[MACE-MPA-0 (machine-learned potential)] tetragonal AgIn2Sb [P4/mmm]: volume = 27.0 Å³/atom
[PET-OMat-S (machine-learned potential)] monoclinic Al2Ta2TiW3 [Pm]: volume = 16.4 Å³/atom
[rVV10] triclinic AsSI (arsenic sulfoiodide) [P-1]: volume = 29.7 Å³/atom
[optB88-vdW] CsCl-type GaRu, +1.5% isotropic strain within the (001) plane: volume = 14.3 Å³/atom [observed: unstrained GaRu (Pm-3m): volume = 13.64 Å³/atom (diffraction)]
[WC] tetragonal ScSe4 [P4/mcc]: volume = 22.9 Å³/atom
[PET-OMAD-S (machine-learned potential)] rhombohedral Al4Sb4TeZn [R3m]: volume = 28.9 Å³/atom
[SevenNet-l3i5 (machine-learned potential)] rhombohedral LiScO2 (lithium scandate) [R-3m]: volume = 12.7 Å³/atom
[r2SCAN] orthorhombic Ag2InS4Sc [P2221]: volume = 24.4 Å³/atom
[LDA] WC-type tantalum nitride, -1.2% isotropic strain within the (10-10) plane: volume = 10.3 Å³/atom [observed: unstrained TaN (P-6m2): volume = 10.78 Å³/atom (diffraction)]
[LDA] tetragonal Fe2MgMnN [P4/mmm] (remark: doubtful): volume = 10.2 Å³/atom
[MACE-MPA-0 (machine-learned potential)] tetragonal CaMgP4Pb2 [I-42m]: volume = 29.0 Å³/atom
[MACE-MPA-0 (machine-learned potential)] tetragonal BaO9Sr2Ti3 [P4/mmm]: volume = 12.5 Å³/atom